MoO(PO4) (Cc)
functional: r2SCAN+U
cell volume per atom: 12.4 Å³/atom
measured: volume 12.23 Å³/atom (300 K, diffraction)

NiTi11O24 (Immm)
functional: HSE06 hybrid DFT
cell volume per atom: 10.2 Å³/atom

strontium copper scandium sulfide (SrCuScS$_3$) (Cmcm)
functional: r2SCAN meta-GGA
ρ: 4.03 g/cm3
energy relative to competing phases: -46 meV atom⁻¹
cohesive energy: 4.96 eV per atom

strontium iron germanide (SrFe$_2$Ge$_2$) (C2/m)
functional: r2SCAN meta-GGA
formation enthalpy: -0.26 eV per atom

magnesium telluride (Pm$\bar{3}$n)
functional: HSE06 hybrid DFT
calculated direct band gap: 3.00 eV
calculated band gap including spin-orbit coupling: 2.88 eV
measured: MgTe (F-43m): band gap 3.5 eV (quoted in the Experimental column of Table 1); MgTe (phase not stated): band gap 3.5 eV (approximate)

gallium aluminum oxide (GaAl$_3$O$_6$) (R$\bar{3}$)
functional: a search for surface states (r2SCAN)
calculated extension of empty surface states into the gap from the conduction band edge: 1.28 eV
calculated band gap narrowing due to occupied surface states: 0.16 eV
calculated total in-gap energy width of surface states: 1.44 eV

BiCoO4 (I41md)
functional: r2SCAN+U
highest magnetic moment on any atom: 3.02 Bohr magnetons
J$_s$: 0.00 T

lithium gallium aluminum oxide (Li$_2$GaAlO$_4$) (P2/m)
functional: r2SCAN meta-GGA
B$_0$: 148 GPa

Hf2SnO6 (Pbcn), Sc on Hf's site
functional: r2SCAN, against HSE06's band edges
dopant acceptor ionization energy E$_A$ − E$_V$: 1.13 eV
depth of the deepest CTL from the closest band edge: 1.13 eV

sodium bismuth oxide (Na$_3$BiO$_4$) (P2/c)
functional: r2SCAN meta-GGA
cell volume per atom: 12.9 Å³/atom
measured: volume 13.08 Å³/atom (diffraction)

Al2Si2O7 (P-1)
functional: r2SCAN meta-GGA
cell volume per atom: 10.4 Å³/atom

magnesium aluminum nitride (MgAl$_2$N$_2$) (R$\bar{3}$m), H interstitial
functional: r2SCAN meta-GGA
remark: may include the filling of a band
binding energy (BE) of one additional H atom: -0.67 eV

ZrZn$_3$ intermetallic (P6$_3$/mmc)
functional: r2SCAN meta-GGA
formation enthalpy: -0.32 eV per atom

lithium borocarbide (Cmce)
functional: r2SCAN meta-GGA
magnetic moment: 0.00 μB/atom

NaAgBeSiS$_4$ (Pc)
functional: r2SCAN meta-GGA
shear modulus G: 22 GPa
Young's modulus of elasticity: 58 GPa

lithium nickel oxide (Li$_2$Ni$_{23}$O$_{24}$) (R$\bar{3}$m)
functional: r2SCAN+U
magnetic moment: 0.04 μB/atom

Mg16TcAs7N24 (P1)
functional: r2SCANh
calculated band gap including spin-orbit coupling: 1.86 eV
ρ: 3.88 g/cm3
energy relative to competing phases: 70 meV atom⁻¹

Pr3CBr5 (C2/m)
functional: HSE06 hybrid DFT
remark: 4f levels left out
calculated energy gap: 2.80 eV

Hf$_5$Os$_6$Ga$_2$ intermetallic (I4/mmm)
functional: DFT (PBEsol)
formation enthalpy: -0.55 eV per atom

Hf8C2O (C2/m)
functional: r2SCAN meta-GGA
shear modulus G: 86 GPa
Young's modulus of elasticity: 217 GPa

chromium beryllium carbide (CrBe$_{31}$C$_{16}$) (I$\bar{4}$3m)
functional: r2SCAN meta-GGA
remark: the magnetic order is undecided
highest magnetic moment on any atom: 2.45 Bohr magnetons
J$_s$: 0.14 T
modulus of the electron spin polarization P(E$_F$): 100 %
min(E$_{non}$-FM) − E$_{FM}$: -1 meV per magnetic atom

HoErReB6 (Pbam), (310) surface
functional: r2SCAN+rVV10
surface formation energy: 3.02 J/m²

rubidium platinum iridium selenide (RbPt$_2$IrSe$_6$) (C2/m)
functional: r2SCAN+rVV10
cell volume per atom: 28.6 Å³/atom

Ta$_5$Hg intermetallic (C2/m)
functional: r2SCAN meta-GGA
shear modulus G: 43 GPa
Young's modulus of elasticity: 119 GPa

(11$\bar{2}$0) Bi$_4$Te$_3$Se$_3$ surface (R3m)
functional: r2SCAN+rVV10
surface formation energy: 0.56 J/m²

Ba$_2$Sc$_8$Mg$_7$Zr$_{16}$C$_{19}$ (R$\bar{3}$m)
functional: r2SCAN meta-GGA
shear modulus G: 45 GPa
Young's modulus of elasticity: 115 GPa

potassium thallium iodide (KTlI$_4$) (I4mm), neutral missing Tl atom
functional: r2SCAN+rVV10
change in net spin moment caused by a single vacancy: 0.00 Bohr magnetons

copper vanadium molybdenum sulfide (CuVMoS$_4$) (P2$_1$/c)
functional: HSE06 hybrid DFT
calculated energy gap: 0.85 eV

Ga2SbP (Pna21)
functional: r2SCAN+rVV10
ρ: 5.09 g/cm3
energy relative to competing phases: 39 meV atom⁻¹
cohesive energy: 3.42 eV per atom

SrCN2 (I4/mcm), (001) surface
functional: r2SCAN meta-GGA
surface formation energy: 0.79 J/m²

Y$_2$SeS$_2$ (Immm)
functional: HSE06 hybrid DFT
calculated energy gap: 2.68 eV

NaAg$_7$MnGa$_7$O$_8$S$_8$ (P1)
functional: HSE06 hybrid DFT
calculated energy gap: 1.00 eV